Simulation summary

Au2O3 [Fdd2, orthorhombic], F_{O} center (2-fold site), 1 in every 18 substituted / PBEsol / lattice constant a: 10.47 Å / lattice constant b: 12.85 Å / lattice constant c: 3.945 Å / mean distance from the doped site to its 2 nearest neighbours: 2.108 Å / change in volume per atom: 0.805 %
AlLiS2 (11-20) [R3m, rhombohedral], thickness t = 3.8 Å / PBE+D4 (remark: doubtful: it includes the strain energy of another functional's geometry) / surface energy: 0.28 J/m2
CaPbS2 (11-20) [R-3m, rhombohedral], thickness t = 8.1 Å / HSE06@PBE / computed smallest direct gap: 2.551 eV
GeAs [I4mm], (100) surface, 13.1 Å film / r2SCAN / density of states within about 0.2 eV of the Fermi level: 0.433 states/eV per atom
HfO8Ti2W [Cmm2, orthorhombic], Mo_{Ti} center (site 2 of 2), 1 in every 4 substituted / PBE / substitution energy: 3.33 eV
CuIrSc4Zn2 [R-3m, rhombohedral], Zr_{Sc} center (next to 1 Cu, 3 Ir and 4 Zn), 1 in every 16 substituted / r2SCAN (remark: doubtful: the average over energy may be far from the value at the Fermi level itself, and can even change the other way) / density of states within about 0.4 eV of the Fermi level: 0.578 states/eV per atom
AlInMg2O10P2 [P21, monoclinic] / RPBE (remark: doubtful: it includes the strain energy of another functional's geometry) / energy of formation: -2.31 eV/atom
O5Pt3SZn [Pm, monoclinic] / r2SCAN (remark: doubtful: it includes the strain energy of another functional's geometry) / energy of mixing from Pt3ZnO6 and Pt3ZnS6 in the Cmmm structure: 34.00 meV/atom
thenardite-type Ag2O4S (010), thickness t = 14.2 Å / LDA (remark: doubtful: it includes the strain energy of another functional's geometry) / surface energy: 0.63 J/m2
TiWAl6 [P4/mmm], neutral W-on-Ti antisite, 32-atom cell, from the pure elements / revTPSS (remark: doubtful: it includes the strain energy of another functional's geometry) / defect formation energy: 1.20 eV
Hf2Se4Te2Zr [C2/m, monoclinic] / PBE+D3(BJ) / lattice constant a: 14.33 Å / lattice constant b: 3.770 Å / lattice constant c: 9.011 Å / density: 7.238 g/cm³ / mean distance to the nearest neighbour: 2.708 Å / β of the conventional cell: 106.1 °
HfTi2C3 [P-3m1], Sc substituting for Hf, 1 in 4 / r2SCAN / density of states within about 0.4 eV of the Fermi level: 0.154 states/eV per atom
roquesite (CuInS2) / HSE06 / computed smallest direct gap: 1.235 eV; vs expt.: band gap 1.5 eV (optical absorption and thermoreflectance)
AlN3Sc2 (001) [Immm, orthorhombic], thickness t = 18.3 Å / LAK / ionization energy: 3.62 eV
Al8Nb3 (110) [C2/m, monoclinic], thickness t = 3.5 Å / PBE / work function: 4.21 eV
ullmannite NiSSb / r2SCAN / density of states within about 0.4 eV of the Fermi level: 0.429 states/eV per atom
AlAsGaN (11-20) [P3m1, trigonal], thickness t = 3.6 Å / PBEsol / surface energy: 0.18 J/m2
Co2Fe3Ni (110) [P4/mmm, tetragonal], thickness t = 6.1 Å / PBEsol / net moment: 2.15 μB/atom
Si2CGe [P3m1], (11-20) surface, 8.7 Å film / PBEsol / mean distance to the nearest neighbour: 1.997 Å / distance between the film's outermost nuclei: 8.642 Å / shortest distance between two atoms: 1.795 Å
Co2FeNi3 [C2/m, monoclinic] / MEAM (force field) / volume: 11.2 Å³/atom
AlAs2Ga3P2 [R3m, rhombohedral], P_{i}^{×} center, supercell of 32 atoms / WC (remark: doubtful: the moment doesn't fit the electron count, so bands are partly filled on this k-mesh) / net spin moment of the cell: 0.596 μB / largest spin moment on one atom: 0.115 μB
GeN4Si2 (010) [P21/m, monoclinic], thickness t = 5.9 Å / PBEsol / ionization energy: 5.99 eV
Zn5S4Se [R3m], (11-20) surface, 7.7 Å film / optB88-vdW (remark: doubtful: it includes the strain energy of another functional's geometry) / surface energy: 0.56 J/m2
Mg4CdS5 [R3m] / PBE / volume: 23.6 Å³/atom